{"compound": "PtAl", "space_group": "R-3m", "method": "TPSS", "ΔHf [eV per atom]": -0.78, "lab value": "PtAl (P213): formation enthalpy -47.95 kcal/mol (298 K)"}
{"compound": "Hf2Ta3N5", "space_group": "R-3m", "system": "in the Hf2W3N5 lattice", "method": "PBEsol", "average DOS within approximately ±0.2 eV of the Fermi level [states/eV per atom]": 0.359}
{"compound": "Mg3Se2Te", "space_group": "P3m1", "system": "+0.75% biaxial strain in the (0001) plane", "method": "PBEsol", "cell parameter a [Å]": 4.363, "unit cell dimension c [Å]": 20.80, "density ρ [g/cc]": 3.471, "average nearest-neighbor distance [Å]": 2.607, "shortest Mg nearest-neighbour distance [Å]": 2.574, "first-shell Mg bond distance (max.) [Å]": 2.799}
{"compound": "LaRu2Si2", "space_group": "I4/mmm", "method": "PET-OMat-S (machine-learned potential)", "remark": "without LO-TO splitting", "highest Γ-point phonon frequency [cm⁻¹]": 382}
{"compound": "MgF2", "space_group": "Imma", "system": "started as Imma", "method": "PBE", "volume per atom [Å³ per atom]": 18.6, "lab value": "MgF2 (P42/mnm): volume 10.73 Å³/atom (diffraction)"}
{"compound": "Ni2SiO4", "space_group": "Fd-3m", "system": "-1.2% biaxial strain in the (111) plane", "method": "AM05", "magnetization M [μB/atom]": 0.57}
{"compound": "TiNiCuAl", "space_group": "P4mm", "method": "EAM (force field)", "remark": "doubtful: it relaxed to a cell whose proportions differ from the given one's by over 8%", "Voigt–Reuss–Hill shear modulus [GPa]": 32.16, "Hill-averaged Young's modulus [GPa]": 85.40, "elastic constant C11 [GPa]": 140.4, "elastic constant C12 [GPa]": 52.60, "elastic constant C13 [GPa]": 76.35, "elastic constant C33 [GPa]": 80.16}
{"compound": "ordered HgS0.25Se0.25Te0.5", "space_group": "P4/mmm", "method": "SevenNet-l3i5 (machine-learned potential)", "remark": "without LO-TO splitting", "highest Γ-point phonon frequency [cm⁻¹]": 160}